First-principles data

Formula & Symmetry & System & Theory & Theoretical energy gap [eV] & lab value \\
\hline
(100) ordered Sn$_{0.5}$Si$_{2}$Ge$_{1.5}$C surface & Imm2, No. 44 & 7.0-Å-thick slab & HSE06 hybrid DFT & 0.67 & - \\
Fe2CoPdNi2 & - & (100) film, about 11 Å thick (on the ordered crystal's own axes), with Mn for the outermost Ni & HSE12s & 0.00 & - \\
(100) SrCu$_{2}$SiS$_{4}$ surface & I$\bar{4}$2m, No. 121 & 15.3-Å-thick slab & HSE06 hybrid DFT & 2.53 & bulk SrCu2SiS4 (P3121): band gap 3.04 eV (powder, 295 K, diffuse reflectance) \\
YFePdSi$_{2}$ & I$\bar{4}$m2, No. 119 & - & PBEsol+DMFT & 0.00 & - \\
ScPd2Cu & - & (100) film, about 10 Å thick ({110} on the underlying tetragonal axes), with Mn for the outermost Cu & HSE06 hybrid DFT & 0.00 & - \\
(11$\bar{2}$0) BeCdSSe surface & P3m1, No. 156 & 13.3-Å-thick slab & HISS & 2.86 & - \\
Cu$_{2}$SiSeTe$_{2}$ & Cmc2$_{1}$, No. 36 & - & HSEsol & 0.98 & - \\
(001) BaAgI$_{3}$ surface & C2/m, No. 12 & 10.2-Å-thick slab & optB88-vdW & 2.90 & - \\